Calculated properties

At the r²SCAN level, La3Pd3As4 (I-43d) shows a formation energy of -1.13 eV/atom. At the r²SCAN level, Ga6P2NAs3 (P31m, no. 157) (remark: doubtful: it includes the strain energy of another functional's geometry) shows a formation energy of -0.39 eV/atom. Experiment gives AlN (P63mc) a formation enthalpy of -311.1 kJ/mol (high-temperature oxide melt drop solution calorimetry). According to PBE, layered hexagonal AlN has a formation energy of -1.27 eV/atom. According to PBEsol, MgCdZnO3 (Cm, no. 8) has a formation energy of -1.73 eV/atom. At the PBEsol level, In2GaAlS5O (Cm, no. 8) shows a formation energy of -0.86 eV/atom. At the r²SCAN level, monoclinic CoGeO3 (ferromagnetic) shows a formation energy of -1.58 eV/atom. According to PBEsol, TlAlPAs (R3m, no. 160) has a formation energy of -0.12 eV/atom. At the PBE level, Mn3Sn (P63/mmc, no. 194) (ferromagnetic) shows a formation energy of 0.11 eV/atom. At the WC level, Ti2SiGe (Pmmm) (remark: doubtful: it includes the strain energy of another functional's geometry) shows a formation energy of -0.54 eV/atom. According to PBEsol, K2TaNbO6 (C2, no. 5) has a formation energy of -2.60 eV/atom. At the vdW-DF2 level, InBi (R-3m, no. 166) shows a formation energy of 0.10 eV/atom. At the rev-vdW-DF2 level, RuPdSn8 (I-4c2) shows a formation energy of -0.19 eV/atom.